According to GGA-PBE, wurtzite GaP (space group P63mc, hexagonal) has a volume of 20.9 Å³ per atom. When GaP (F-43m) is measured, the volume is 20.24 Å³/atom (diffraction). At the MACE-MPA-0 (machine-learned potential) level, Mn2GaAlGe2 (space group P4mm) (-1.6% biaxial strain in the (110) plane) shows a volume of 14.6 Å³ per atom. At the DFT-LDA level, Si5Ge11 (space group P3m1, trigonal) shows a volume of 21.0 Å³ per atom. At the GFN1-xTB (tight binding) level, GaAlP2 (space group P-4m2) shows a volume of 21.9 Å³ per atom. At the GGA-PBE level, CrN (space group I4/mmm, tetragonal) shows a volume of 8.8 Å³ per atom. Experiment gives CrN (Fm-3m) a volume of 8.92 Å³/atom (diffraction). At the PET-MAD-S 1.6 (machine-learned potential) level, SiGe (space group Ama2, orthorhombic) shows a volume of 21.4 Å³ per atom. According to r²SCAN, BaSrZrSnO6 (space group Pmmm, orthorhombic) has a volume of 14.1 Å³ per atom. According to GGA-PBEsol, ScIn2AlO6 (space group R3, rhombohedral) has a volume of 11.2 Å³ per atom.